Simulation summary

At the r²SCAN+rVV10 level, caesium silver antimony chloride double perovskite (Fm3̄m, #225) shows an a of 10.616 Å. Experimentally, it has a = 10.701 Å (powder X-ray diffraction). According to G0W0 from HSE06, potassium tantalum oxide (Pm3̄m, #221) (r2SCAN-optimized structure) has a theoretical direct band gap of 4.98 eV. In experiments on it, the smallest direct gap is 4.15 eV (295 K, spectroscopic ellipsometry). According to revPBE+D3, BaSn₅ (P6/mmm, #191) has an a of 5.340 Å and a length of lattice vector c of 6.995 Å. In experiments on BaSn5 (P6/mmm), a = 5.37, c = 7.097 Å (hexagonal, single crystal, 300 K, single-crystal X-ray diffraction). According to r2SCAN, IrGe (Pnma) has a V/N of 15.6 Å^3/atom. Experimentally, it has a volume of 15.37 Å³/atom (diffraction). According to MS2, rock-salt strontium monoselenide has a formation energy of -2.18 eV atom⁻¹. When it is measured, the formation enthalpy is -385.8 kJ/mol (298 K). At the BEEF-vdW level, ThOTe (P4/nmm) (remark: it relaxed far from the starting structure) shows an a of 4.056 Å and a length of lattice vector c of 8.974 Å. Measurements on it find a = 4.117, c = 7.529 Å (100 K, diffraction). At the revTPSS level, barium manganese arsenide (I4/mmm, #139) shows a theoretical band gap E_g of 0.08 eV. Experimentally, it has a band gap of 0.86 eV (single crystal, infrared transmission). According to r²SCANh, Pb3(B3O7)(NO3) (Pnma) has an a of 10.367 Å, a cell length b of 7.958 Å and a length of lattice vector c of 11.164 Å. In the lab, it shows a = 10.348, b = 7.891, c = 11.212 Å (293 K, diffraction, on the paper's own axes). At the G0W0 from r²SCAN level, spinel ZnSc₂S₄ (r2SCAN-optimized structure) shows a theoretical direct band gap of 2.07 eV. In experiments on it, the optical gap is 2.1 eV (spinel, optical absorption). At the r²SCAN+rVV10, corrected for spin-orbit coupling level, caesium sodium bismuth chloride (Fm3̄m, #225) shows a formation energy of -1.89 eV atom⁻¹. According to MACE-MPA-0 (a learned potential that was trained on PBE), at its own relaxed structure and not DFT's, NaBO2 (R-3c) has a V/N of 11.5 Å^3/atom. In the lab, it shows a volume of 11.08 Å³/atom (diffraction). At the revPBE+D3 level, K₃GdF₆ (P2₁/c, #14) shows a V/N of 19.9 Å^3/atom. At the rev-vdW-DF2 level, Cs₂KMnF₆ (Fm3̄m, #225) shows a formation energy of -2.85 eV atom⁻¹. According to B3LYP, chalcopyrite copper gallium selenide has a shear modulus (isotropic average) of 30.5 GPa, a polycrystalline Young's modulus E of 77.6 GPa, an effective isotropic Poisson ratio of 0.270, an elastic constant C11 of 81.8 GPa, an elastic constant C12 of 42.0 GPa and an elastic constant C13 of 43.9 GPa. At the r2SCAN level, titanium(III) oxybromide (Pmmn, #59) shows a formation energy of -2.40 eV atom⁻¹. At the HSE06 level, skutterudite PrRu₄P₁₂ shows an incompressibility of 186 GPa. Experiment gives it a bulk modulus of 207 GPa (give or take 12, at room temperature, by x-ray diffraction under pressure, on a powder). According to rev-vdW-DF2, Sc₅Si₃ (P6₃/mcm, #193) has a formation energy of -0.79 eV atom⁻¹. Measurements on it find a formation enthalpy of -0.9316 eV/atom (solute-solvent drop calorimetry at 1473 K). At the PBEsol level, marcasite-type ruthenium diphosphide shows a formation energy of -0.70 eV atom⁻¹. According to revTPSS, mullite-type BiMn₂O₅ has a m_spin(Mn) of 3.04 μ_B. At the vdW-DF3-opt2 level, AlVTe₂O₈ (P2₁/c, #14) shows a V/N of 12.7 Å^3/atom. Experiment gives it a volume of 13.05 Å³/atom (298 K, diffraction). According to r²SCAN, Reuss's bound at 300 K, pentacalcium fluoride triphosphate (P6₃/m, #176) has an incompressibility of 88 GPa. Experimentally, it has a bulk modulus of 94 GPa (apatite, powder, natural mineral, isotropic compact, extrapolated from high pressure to full density, ultrasonic wave propagation). At the r²SCAN0 level, Nb₂AlC MAX phase (P6₃/mmc, #194) shows a Debye characteristic temperature of 564 K. When it is measured, the Debye temperature is 540 K (polycrystal, calorimetric, low-temperature heat capacity). According to LAK, Os2Si3 (Pbcn) has a theoretical band gap E_g of 1.00 eV. As measured, it has a band gap of 2.3 eV (orthorhombic). At the AM05 level, Tl₄Ta₂S₁₁ (P1̄, #2) shows an a of 8.064 Å, a cell length b of 9.065 Å, a length of lattice vector c of 13.226 Å, an α of 72.58 degrees, a beta of 89.31 degrees and a unit cell angle ∠(a, b) of 84.87 degrees.